Calculations on tetragonal ordered Hf$_{0.75}$Zr$_{0.25}$Se$_{2}$ (P$\bar{4}$m2) with HSE06@PBE yield a calculated smallest valence-to-conduction band gap at the same k-point of 0.993 eV.
Calculations on hexagonal ordered In$_{0.25}$Ga$_{0.75}$N (P$\bar{6}$m2) (lattice parameters set to InAl$_{3}$N$_{4}$ values) with HSE06@PBE yield a calculated smallest valence-to-conduction band gap at the same k-point of 2.424 eV. In experiments on In0.25Ga0.75N (alloy, P63mc), the band gap is 2.55 eV (film, 105 nm, 295 K, optical transmission).
With GGA-PBEsol, we obtain for spinel MgAl$_{2}$S$_{4}$ a calculated smallest valence-to-conduction band gap at the same k-point of 2.453 eV. Measurements on MgAl2S4 (Pnma) find a band gap of 4.33 eV (single crystal, 13 K, optical absorption).
Calculations on wurtzite SiC with GW (G0W0@PBE) yield a calculated smallest valence-to-conduction band gap at the same k-point of 4.989 eV. Measurements on SiC (3C, F-43m) find a smallest direct gap of 6.0 eV (298 K).